Simulation summary

HSE06 hybrid DFT predicts that ordered Ga0.25Al0.75P (space group Pmn2_1) has a calculated band gap of 2.31 eV.

r2SCANh predicts that Ca7NiGa16Se16S16 (space group P2) has a calculated band gap of 1.98 eV.

r2SCAN+rVV10 gives La4SiTe3 (space group Pm-3m) a calculated band gap of 0.00 eV.

HSE06 hybrid DFT gives NaTaW3O12 (space group R-3c) a calculated band gap of 4.44 eV.

HSE06 hybrid DFT gives AlO(OH) (space group P6_3mc) a calculated band gap of 7.86 eV.

HSE06 hybrid DFT predicts that Sc23Ga7Sn2O48 (space group P1) has a calculated band gap of 2.94 eV.

HSE06 hybrid DFT predicts that Cu2O3 (space group Fdd2) has a calculated band gap of 1.54 eV.

HSE06 hybrid DFT gives NaDyO2 (space group Fd-3m) (remark: 4f levels left out) a calculated band gap of 5.68 eV.

HSE06 hybrid DFT gives GeAs (space group P63/m) a calculated band gap of 1.94 eV. In experiments on GeAs (monoclinic layered, C2/m), the band gap is 0.8 eV (single crystal, 77 K, scanning tunnelling spectroscopy).

HSE06 hybrid DFT gives AlTaO4 (space group I41md) a calculated band gap of 4.30 eV.

DD-r2SCANH gives NdAlO3 (space group Imma) (remark: 4f levels left out) a calculated band gap of 6.20 eV.

HSE06 hybrid DFT gives ordered In0.5Ga0.5N (space group P-4m2) a calculated band gap of 1.03 eV. As measured, In0.5Ga0.5N (alloy, wurtzite, P63mc) has a band gap of 1.75 eV (film, 295 K, optical absorption).

r2SCAN meta-GGA predicts that hexagonal Al4SiC4 has a calculated band gap of 1.47 eV. In the lab, it shows a band gap of 2.5 eV (hexagonal wurtzite-type Al4SiC4, phase modulated spectroscopic ellipsometry).

HSE06 hybrid DFT gives ordered Cs0.25Rb0.75CdCl3 (space group Im-3) a calculated band gap of 3.45 eV.

HSE06 hybrid DFT predicts that NaAgMgSiO4 (space group Pc) has a calculated band gap of 3.38 eV.

HSEsol predicts that BiCu16Hg7InSi7Te32 (space group P-42m) has a calculated band gap of 0.00 eV.

r2SCAN meta-GGA predicts that Al5B8 (space group I4/mmm) has a calculated band gap of 0.00 eV.

r2SCAN meta-GGA predicts that Li2BeO2 (space group Ibam) has a calculated band gap of 6.52 eV.

DD-r2SCANH with spin-orbit coupling gives K4Li3Tl2Ga3F18 (space group R-3m) a calculated band gap of 8.25 eV.

r2SCAN meta-GGA gives Rb2KHgInTeS3 (space group P2_1/c) a calculated band gap of 1.99 eV.

HSEsol predicts that La6Zn2O6Te2Se3 (space group I-4m2) has a calculated band gap of 2.28 eV.

HSE06 hybrid DFT gives TlInS2 (space group C2/c) a calculated band gap of 2.44 eV. In the lab, it shows a band gap of 2.2 eV (indirect).

r2SCAN meta-GGA gives Sm2Pt2In (space group P4/mbm) (remark: 4f levels left out) a calculated band gap of 0.00 eV.

HSE06 hybrid DFT gives LiSrAlF6 (LiSAF) a calculated band gap of 9.75 eV. Experiment gives LiSrAlF6 (P-31c) an optical gap of 10.4 eV (optical absorption edge).

G0W0 with spin-orbit coupling gives Li4HgTeO6 (space group C2) a calculated band gap of 3.50 eV.

HSE06 hybrid DFT predicts that Mg4N2S (space group Fd-3m) has a calculated band gap of 3.33 eV.

r2SCAN+rVV10 predicts that Rb3(SH)2(SeH) (space group P2_1/m) has a calculated band gap of 3.39 eV.

HSE06 hybrid DFT predicts that CaMg4Te5 (space group R-3m) has a calculated band gap of 1.39 eV.

HSE06 hybrid DFT gives Al15Ti8O36(AsO4) (space group Pm) a calculated band gap of 2.72 eV.

HSE06 with spin-orbit coupling gives chalcopyrite BeSiAs2 a calculated band gap of 1.56 eV.

HSE06 hybrid DFT gives Ag5GaSi2O8 (space group P-4) a calculated band gap of 1.94 eV.

r2SCAN+U+rVV10 predicts that VF4 (space group C2/c) has a calculated band gap of 2.07 eV.